Simulation summary

## orthorhombic WRe2 (Fmmm)
DFT-PBE results
remark: doubtful: it includes the strain energy of another functional's geometry
E_form: 0.20 eV per atom

## trigonal ZrGeCSi (P3m1)
PET-OMAD-S (machine-learned potential) results
E_form: -0.11 eV per atom

## tetragonal GeBi2Te4 (I-4m2)
PET-MAD-S 1.6 (machine-learned potential) results
E_form: -0.07 eV per atom
measured: GeBi2Te4 (alloy, R-3m): formation enthalpy -114 kJ/mol (quantitative DTA)

## monoclinic PbSiGe2 (Cm), P1 atomic arrangement with 50% mixed pairs
DFT-PBEsol results
remark: doubtful: it includes the strain energy of another functional's geometry
E_form: 0.25 eV per atom

## trigonal PbSiCSn (P3m1)
DFT-PBE results
remark: doubtful: it includes the strain energy of another functional's geometry
E_form: 0.46 eV per atom

## monoclinic ordered In0.5Ga0.5Se0.75Te0.25 (Cm)
PET-OMAD-S+D3(BJ) (machine-learned potential) results
E_form: -0.39 eV per atom

## rhombohedral CuInSn2O6 (R3)
DFT-r2SCAN results
remark: doubtful: it includes the strain energy of another functional's geometry
E_form: -1.53 eV per atom

## rhombohedral Co3Ag3Sn2 (R3m)
MACE-MPA-0 (machine-learned potential) results
E_form: 0.23 eV per atom

## MnPSe3, free-standing 2D crystal
DFT-PBEsol results
remark: doubtful: it includes the strain energy of another functional's geometry
E_form: -0.17 eV per atom

## tetragonal ordered Sr0.5Ca0.5TiO3 (I4mm)
SevenNet-0 (machine-learned potential) results
E_form: -3.16 eV per atom

## HfZrO4 (P-4m2)
DFT-r2SCAN results
remark: doubtful: it includes the strain energy of another functional's geometry
E_form: -3.83 eV per atom

## tetragonal ZnSnN2 (P-4m2)
PET-OMat-S (machine-learned potential) results
E_form: -0.01 eV per atom